Calculated properties

## CsCl-type CuPd
MACE-MPA-0 (machine-learned potential) results
cell volume per atom: 13.8 Å^3/atom
observed: volume = 13.34 Å³/atom (diffraction)

## As1 Cl1 Ga2 [Pmn2<sub>1</sub>, #31]
rev-vdW-DF2 results
formation enthalpy: -0.46 eV atom⁻¹

## Cs6OI4 [R-3c]
SevenNet-0 (machine-learned potential) results
cell volume per atom: 52.6 Å^3/atom

## Co2 Rh1 Ru1 [P3m1, #156]
PBEsol results
DOS near E<sub>F</sub> (about ±0.2 eV): 1.060 states/eV per atom
average band velocity magnitude at E<sub>F</sub>: 3.628 10⁵ m/s
spin polarisation near the Fermi level: -7.16 %
maximum site-projected spin moment: 1.639 Bohr magnetons
ħω_p (directional average): 6.254 eV
intraband plasma frequency ω<sub>p</sub> (E ∥ ab): 6.521 eV

## Hf1 S2 Se2 Sn1 [P3m1, #156], (0001)-plane biaxial strain: +3%, cell clamped out of plane
GW (G₀W₀@PBE) results
theoretical E<sub>g</sub>^dir: 1.986 eV

## VNiSi [F-43m], on the lattice of TaNiSi
PBE results
B<sub>0</sub>: 103 GPa

## Ag1 Fe1 Mn1 O4 [Pnma, #62]
r2SCAN results
maximum site-projected spin moment: 3.880 Bohr magnetons

## KLuF4 [R-3m]
PBEsol results
ε<sub>s</sub>: 8.7

## Ga3AlN4 [P-43m], -1% biaxial strain in the (001) plane
GFN1-xTB (tight binding) results
cell volume per atom: 12.6 Å^3/atom

## indium nitride, (0001) biaxial strain, ε = +1.5%
TPSS results
energy relative to the unstrained structure: 4.362 meV per atom
average of the two in-plane principal stresses (tension taken as positive): 3.300 GPa

## N4 Nb2 Ta1 Zr1 [P-6m2, #187], +1.5% uniaxial deformation along [0001]
PBEsol results
cell volume per atom: 10.8 Å^3/atom

## O8 Sn1 Ti3 [P3m1, #156]
LDA results
hole effective mass (harmonic mean over directions): 1.308 m0

## Ba1 O6 Pb1 Ti2 [Pmm2, #25]
r2SCAN results
remark: doubtful: it relaxed to a cell whose proportions differ from the given one's by over 8%
hole effective mass (harmonic mean over directions): 1.208 m0

## Hf1 S8 Ti2 V1 [P2/m, #10]
PBEsol results
ρ: 4.394 g/cm³
mean NN distance: 2.380 Å
unit-cell parameter a: 5.357 Å
lattice constant b: 3.365 Å
unit-cell edge length c: 12.19 Å
lattice parameter β (conventional cell): 90.33 deg

## ordered W<sub>0.75</sub>Mo<sub>0.25</sub>Se<sub>2</sub>, two-dimensional structure, cell parameters taken from W<sub>3</sub>MoS<sub>8</sub>
HSE06@PBE results
theoretical E<sub>g</sub>^dir: 1.878 eV

## Li2 Nb1 O6 Ta1 [R3, #146]
MACE-MPA-0 (machine-learned potential) results
cell volume per atom: 11.7 Å^3/atom

## Sr2MgReSe6 [Fm-3m]
WC results
DOS near E<sub>F</sub> (about ±0.2 eV): 0.777 states/eV per atom

## B1 cadmium sulphide
PBE results
formation enthalpy: -0.53 eV atom⁻¹
observed: CdS (P63mc): formation enthalpy = -161.9 kJ/mol (single crystal, 298 K)

## Nb1 Ru2 Ti1 [Fm-3m, #225]
PBE results
remark: doubtful
DOS near E<sub>F</sub> (about ±0.2 eV): 0.895 states/eV per atom

## iron(II) fluoride [P4<sub>2</sub>/mnm, #136]
PBE+U results
maximum site-projected spin moment: 3.789 Bohr magnetons
observed: ordered moment = 4.05 μB (for Fe, at a low temperature)

## Hf2CN [C2/m], -2% uniaxial strain along [100]
PBEsol results
cell volume per atom: 11.7 Å^3/atom

## Hf1 N5 Nb1 Ti2 Zr1 [Imm2, #44]
r2SCAN results
theoretical band gap: 0.00 eV

## Ge2 Sb2 Se5 [Cm, #8]
PET-OMat-S (machine-learned potential) results
cell volume per atom: 27.3 Å^3/atom

## hexagonal-diamond Ge [P63/mmc], +1% uniaxial strain along [11-20]
Tersoff (force field) results
remark: without LO-TO splitting
maximum zone-center phonon frequency (no LO-TO splitting): 329 cm^-1
observed: unstrained Ge (4-layer polytype, P63/mmc): highest zone-centre phonon = 299 cm⁻¹ (powder, Raman)

## TlBiBr4 [Cmmm]
PBEsol results
remark: without LO-TO splitting
maximum zone-center phonon frequency (no LO-TO splitting): 157 cm^-1

## indium monotelluride, two-dimensional structure
HSE06@PBE results
ionisation energy: 5.77 eV

## In1 N6 Sc5 [C2/m, #12]
r2SCAN results
formation enthalpy: -1.80 eV atom⁻¹

## Co2 Cu1 Ni1 [P4/mmm, #123]
LDA results
DOS near E<sub>F</sub> (about ±0.2 eV): 1.375 states/eV per atom
average band velocity magnitude at E<sub>F</sub>: 2.408 10⁵ m/s
spin polarisation near the Fermi level: -72.80 %
maximum site-projected spin moment: 1.606 Bohr magnetons

## Al1 In2 P2 Sb1 [Imm2, #44], +2% uniaxial deformation along [001]
SCAN results
CBM effective mass: 0.08 m0

## silver chromium diselenide [R3m, #160], (11-20) biaxial strain, ε = -3%
PET-OMat-S (machine-learned potential) results
energy relative to the unstrained structure: 14.65 meV per atom
average of the two in-plane principal stresses (tension taken as positive): -3.746 GPa

## B2AsSb [P-4m2], -1% biaxial strain in the (001) plane
MACE-MPA-0+D3(BJ) (machine-learned potential) results
remark: without LO-TO splitting
maximum zone-center phonon frequency (no LO-TO splitting): 522 cm^-1

## antimony oxysulfide, two-dimensional structure, +1.2% in-plane uniaxial strain perpendicular to the shortest lattice vector
PBEsol results
energy relative to the unstrained structure: 0.429 meV per atom
uniaxial stress (tension positive): 0.302 N/m